Calculated properties

When C6H4BrNO [P21] (at 1 GPa) is calculated with r2SCAN+D3(BJ) (remark: doubtful: this method may have relaxed the cell to another structure than the given one), the a-axis length is 7.303 Å and the unit cell dimension c is 11.08 Å. Experimentally, C6H4BrNO (P21) has a = 6.436, b = 3.837, c = 12.878 Å (single crystal, 100 K, single-crystal diffraction, on the paper's own axes).

When tetragonal Pd₂AuTl [#131] (under 6 GPa) is calculated with DFT (r2SCAN), the a-axis length is 6.652 Å, the unit cell dimension c is 6.064 Å, the calculated density is 15.20 g/cc, the average nearest-neighbor distance ⟨dNN⟩ is 2.794 Å, the minimum distance from Au to its nearest neighbors is 2.789 Å and the longest Au bond length in the first coordination shell is 3.326 Å.

We ran r2SCAN+D3(BJ) on trigonal TiP₂O₆F₂ [#147] and found that its a-axis length is 5.082 Å, its unit cell dimension c is 6.251 Å, its calculated density is 2.895 g/cc and its average nearest-neighbor distance ⟨dNN⟩ is 1.553 Å.

When tetragonal PbCdF₄ [#123] (under 10 GPa) is calculated with hybrid DFT (HSE06), the a-axis length is 3.854 Å, the unit cell dimension c is 5.635 Å, the calculated density is 7.849 g/cc, the average nearest-neighbor distance ⟨dNN⟩ is 2.343 Å, the minimum distance from F to its nearest neighbors is 2.320 Å and the longest F bond length in the first coordination shell is 2.725 Å.

When monoclinic CuHgF₅ [#12] is calculated with DFT (PBEsol), the a-axis length is 9.955 Å, the lattice constant b is 3.840 Å, the unit cell dimension c is 6.411 Å, the calculated density is 6.231 g/cc, the average nearest-neighbor distance ⟨dNN⟩ is 1.935 Å and the lattice angle β of the conventional cell is 128.7 °.

When AgGaP2Se6 [P-31c] (+1% biaxial strain in the (0001) plane) is calculated with HSE06+D3, the a-axis length is 6.435 Å, the unit cell dimension c is 13.61 Å, the calculated density is 4.856 g/cc, the average nearest-neighbor distance ⟨dNN⟩ is 2.308 Å, the minimum distance from Se to its nearest neighbors is 2.196 Å and the longest Se bond length in the first coordination shell is 2.196 Å. Experiment gives unstrained AgGaP2Se6 (P-31c) a = 6.375, c = 13.32 Å (diffraction). Experiment gives unstrained AgGaP2Se6 (β, trigonal) a density of 5.05 g/cm³ (calculated from lattice parameters, X-ray density).

When orthorhombic BaFePtP₂ [#22] (-3% [110] uniaxial strain) is calculated with DFT (PBEsol), the a-axis length is 5.429 Å, the lattice constant b is 5.395 Å, the unit cell dimension c is 12.63 Å, the calculated density is 8.082 g/cc, the average nearest-neighbor distance ⟨dNN⟩ is 2.503 Å and the minimum distance from Ba to its nearest neighbors is 3.281 Å.

We ran DFT (PBEsol) on NaGaAs [C2/m] and found that its a-axis length is 9.727 Å, its lattice constant b is 3.988 Å, its unit cell dimension c is 7.221 Å, its calculated density is 4.032 g/cc, its average nearest-neighbor distance ⟨dNN⟩ is 2.644 Å and its lattice angle β of the conventional cell is 99.71 °.

We ran r2SCAN+rVV10 on rhombohedral SrIn₂O₄ (strontium indate) [#166] and found that its a-axis length is 3.739 Å, its unit cell dimension c is 27.43 Å, its calculated density is 5.719 g/cc and its average nearest-neighbor distance ⟨dNN⟩ is 2.118 Å.

We ran r2SCAN+rVV10 on trigonal GaBNSb [#156] (under 1.5 GPa) and found that its a-axis length is 3.242 Å, its unit cell dimension c is 19.89 Å, its calculated density is 5.952 g/cc, its average nearest-neighbor distance ⟨dNN⟩ is 1.987 Å, its minimum distance from Ga to its nearest neighbors is 1.903 Å and its longest Ga bond length in the first coordination shell is 3.571 Å.

We ran DFT (r2SCAN) on W3Mo2N5 [Cm] (+0.5% biaxial strain in the (001) plane) and found that its a-axis length is 12.57 Å, its lattice constant b is 2.879 Å, its unit cell dimension c is 5.711 Å, its calculated density is 13.16 g/cc, its average nearest-neighbor distance ⟨dNN⟩ is 2.166 Å and its minimum distance from N to its nearest neighbors is 2.141 Å.

We ran DFT (r2SCAN) on Cu2CdSnTe4 [I-42m] (+2% uniaxial strain along [110]) and found that its a-axis length is 6.319 Å, its unit cell dimension c is 12.22 Å, its calculated density is 5.912 g/cc, its average nearest-neighbor distance ⟨dNN⟩ is 2.650 Å, its minimum distance from Te to its nearest neighbors is 2.587 Å and its longest Te bond length in the first coordination shell is 2.856 Å. In the lab, unstrained Cu2CdSnTe4 (I-42m) shows a = 6.198, c = 12.256 Å (powder). In the lab, unstrained Cu2CdSnTe4 (tetragonal, I-42m) shows a density of 6.1318 g/cm³ (calculated from lattice parameters, X-ray diffraction).

When hexagonal AlB₂ (aluminum diboride) [#191] is calculated with DFT (r2SCAN), the a-axis length is 2.994 Å, the unit cell dimension c is 3.267 Å, the calculated density is 3.181 g/cc, the average nearest-neighbor distance ⟨dNN⟩ is 1.945 Å, the minimum distance from B to its nearest neighbors is 1.729 Å and the longest B bond length in the first coordination shell is 1.729 Å. When it is measured, a = 3.006, c = 3.254 Å (295 K, powder XRD) and the density is 3.16 g/cm³.

We ran DFT (r2SCAN) on TaW3Si8 [C2/m] and found that its a-axis length is 9.108 Å, its lattice constant b is 9.129 Å, its unit cell dimension c is 4.553 Å, its calculated density is 9.680 g/cc, its average nearest-neighbor distance ⟨dNN⟩ is 2.617 Å and its lattice angle β of the conventional cell is 119.8 °.

We ran DFT (r2SCAN) on tetragonal Cs₂HI [#127] and found that its a-axis length is 8.892 Å, its unit cell dimension c is 4.360 Å, its calculated density is 3.793 g/cc, its average nearest-neighbor distance ⟨dNN⟩ is 3.307 Å, its minimum distance from H to its nearest neighbors is 3.096 Å and its longest H bond length in the first coordination shell is 3.096 Å.

When La2RhCuGe4 [Amm2] is calculated with DFT (PBEsol), the a-axis length is 4.305 Å, the lattice constant b is 4.320 Å, the unit cell dimension c is 17.08 Å, the calculated density is 7.682 g/cc and the average nearest-neighbor distance ⟨dNN⟩ is 2.610 Å.

When tetragonal La₃Pd₂O₇ [#139] is calculated with DFT (r2SCAN), the a-axis length is 4.018 Å, the unit cell dimension c is 20.52 Å, the calculated density is 7.433 g/cc and the average nearest-neighbor distance ⟨dNN⟩ is 2.159 Å.

We ran DFT (r2SCAN) on orthorhombic Zr₆AlCrO₂ [#38] and found that its a-axis length is 8.830 Å, its lattice constant b is 3.351 Å, its unit cell dimension c is 11.40 Å, its calculated density is 6.480 g/cc, its average nearest-neighbor distance ⟨dNN⟩ is 2.395 Å and its minimum distance from Zr to its nearest neighbors is 2.277 Å.

When monoclinic GaSeBr₇ [#7] is calculated with r2SCAN+D3(BJ), the a-axis length is 6.547 Å, the lattice constant b is 6.479 Å, the unit cell dimension c is 14.60 Å, the calculated density is 3.873 g/cc, the average nearest-neighbor distance ⟨dNN⟩ is 2.339 Å and the lattice angle β of the conventional cell is 101.3 °. In the lab, it shows c = 14.316 Å (single crystal, 208 K, single-crystal X-ray diffraction, on the paper's own axes).

When TiAl3-type TaPd₃ is calculated with DFT (r2SCAN), the a-axis length is 3.901 Å, the unit cell dimension c is 8.015 Å, the calculated density is 13.62 g/cc, the average nearest-neighbor distance ⟨dNN⟩ is 2.759 Å, the minimum distance from Pd to its nearest neighbors is 2.759 Å and the longest Pd bond length in the first coordination shell is 2.796 Å. As measured, it has a = 3.88, c = 7.978 Å (D022).

When monoclinic WCr₁₀ [#12] ((010)-plane biaxial strain: -0.5%) is calculated with DFT (r2SCAN), the a-axis length is 9.006 Å, the lattice constant b is 2.879 Å, the unit cell dimension c is 10.30 Å, the calculated density is 9.073 g/cc, the average nearest-neighbor distance ⟨dNN⟩ is 2.447 Å and the minimum distance from W to its nearest neighbors is 2.519 Å.

When KAsZr2O6 [Amm2] (at 6 GPa) is calculated with DFT (r2SCAN), the a-axis length is 8.137 Å, the lattice constant b is 5.691 Å, the unit cell dimension c is 5.899 Å, the calculated density is 4.771 g/cc, the average nearest-neighbor distance ⟨dNN⟩ is 2.039 Å and the mean bond length between the Zr site and its 6 nearest neighbours is 2.079 Å.

We ran DFT (r2SCAN) on Mn2AlB2 MAB phase [Cmmm] (+1.2% biaxial strain in the (001) plane) and found that its a-axis length is 2.903 Å, its lattice constant b is 11.17 Å, its unit cell dimension c is 2.800 Å, its calculated density is 5.795 g/cc, its average nearest-neighbor distance ⟨dNN⟩ is 2.010 Å and its minimum distance from B to its nearest neighbors is 1.757 Å. Experiment gives Mn2AlB2 (Cmmm) a = 2.92, b = 11.061, c = 2.896 Å (powder XRD, on the paper's own axes).

We ran DFT (r2SCAN) on ZrNiSi3 [Cmmm] (at 3 GPa) and found that its a-axis length is 3.863 Å, its lattice constant b is 20.15 Å, its unit cell dimension c is 3.770 Å, its calculated density is 5.301 g/cc, its average nearest-neighbor distance ⟨dNN⟩ is 2.317 Å and its minimum distance from Si to its nearest neighbors is 2.155 Å.

When C4H16Cl6N2Pt [Immm] is calculated with HSE06+D3, the a-axis length is 7.051 Å, the lattice constant b is 9.952 Å, the unit cell dimension c is 11.12 Å, the calculated density is 2.128 g/cc, the average nearest-neighbor distance ⟨dNN⟩ is 1.372 Å and the minimum distance from C to its nearest neighbors is 1.086 Å.

When InAl4PSb4 [I-4] is calculated with hybrid DFT (HSE06), the a-axis length is 9.617 Å, the unit cell dimension c is 6.093 Å, the calculated density is 4.366 g/cc and the average nearest-neighbor distance ⟨dNN⟩ is 2.550 Å.

We ran DFT (PBEsol) on hexagonal DyCo₃B₂ [#191] and found that its a-axis length is 4.930 Å, its unit cell dimension c is 2.968 Å, its calculated density is 9.596 g/cc and its average nearest-neighbor distance ⟨dNN⟩ is 2.188 Å. Experimentally, it has a = 5.028 Å (298 K).

When tetragonal NbMoCr₂N₂ [#99] ((001)-plane biaxial strain: -0.5%) is calculated with DFT (r2SCAN), the a-axis length is 2.967 Å, the unit cell dimension c is 7.325 Å, the calculated density is 8.260 g/cc, the average nearest-neighbor distance ⟨dNN⟩ is 2.058 Å, the minimum distance from N to its nearest neighbors is 1.981 Å and the longest N bond length in the first coordination shell is 2.320 Å.

When C22H14N2 [P21/c] (at 4 GPa) is calculated with HSE06+D3, the a-axis length is 8.842 Å, the lattice constant b is 4.962 Å, the unit cell dimension c is 14.52 Å, the calculated density is 1.697 g/cc, the average nearest-neighbor distance ⟨dNN⟩ is 1.153 Å and the minimum distance from C to its nearest neighbors is 1.075 Å.

When orthorhombic Nb₆AlGaC₂ [#38] ((010)-plane biaxial strain: +1%) is calculated with DFT (r2SCAN), the a-axis length is 8.552 Å, the lattice constant b is 3.229 Å, the unit cell dimension c is 10.92 Å, the calculated density is 7.469 g/cc, the average nearest-neighbor distance ⟨dNN⟩ is 2.298 Å and the minimum distance from Nb to its nearest neighbors is 2.196 Å.

When orthorhombic Zn₇Cu [#69] ((010)-plane biaxial strain: -1.5%) is calculated with DFT (r2SCAN), the a-axis length is 5.132 Å, the lattice constant b is 7.720 Å, the unit cell dimension c is 10.97 Å, the calculated density is 7.964 g/cc, the average nearest-neighbor distance ⟨dNN⟩ is 2.567 Å and the minimum distance from Zn to its nearest neighbors is 2.566 Å.

When orthorhombic TiIr₂ [#65] is calculated with DFT (r2SCAN), the a-axis length is 3.869 Å, the lattice constant b is 11.89 Å, the unit cell dimension c is 3.787 Å, the calculated density is 16.48 g/cc, the average nearest-neighbor distance ⟨dNN⟩ is 2.674 Å and the shortest Ir nearest-neighbor distance is 2.648 Å.